DFT results

Ge1 In1 Se1 [R-3m, rhombohedral]; r2SCAN meta-GGA; atomic volume 28.2 A^3/atom
Ba2 O9 Ti5 [P4/mmm, tetragonal]; r2SCAN meta-GGA; atomic volume 12.3 A^3/atom
Al1 Ge1 Te1 [R-3m, rhombohedral]; r²SCAN+rVV10; atomic volume 28.1 A^3/atom
UNbC2 [R-3m]; r2SCAN meta-GGA; atomic volume 13.0 A^3/atom
ThPt [Cmcm]; r2SCAN meta-GGA; atomic volume 24.7 A^3/atom
Cs4Ni3F10 [Cmce]; r²SCAN+U; atomic volume 17.9 A^3/atom [experimental value: volume = 18.05 Å³/atom (293 K, diffraction)]
Mo2 O6 Sc1 [P4_2/mnm, tetragonal]; r2SCAN meta-GGA; atomic volume 11.5 A^3/atom
manganese nitrate [Pa-3, cubic]; r²SCAN+U; atomic volume 12.5 A^3/atom [experimental value: volume = 11.85 Å³/atom (diffraction)]
Al1 Ho4 Se2 [Cmcm, orthorhombic]; r²SCAN+rVV10; atomic volume 25.4 A^3/atom
Au2 Ca1 Cd5 [Immm, orthorhombic]; r2SCAN meta-GGA; atomic volume 22.4 A^3/atom
Na4Ba3P4 [Immm]; r²SCAN+rVV10; atomic volume 25.7 A^3/atom
Cd1 Li1 Rb1 Te2 [I-4m2, tetragonal]; r²SCAN+rVV10; atomic volume 31.7 A^3/atom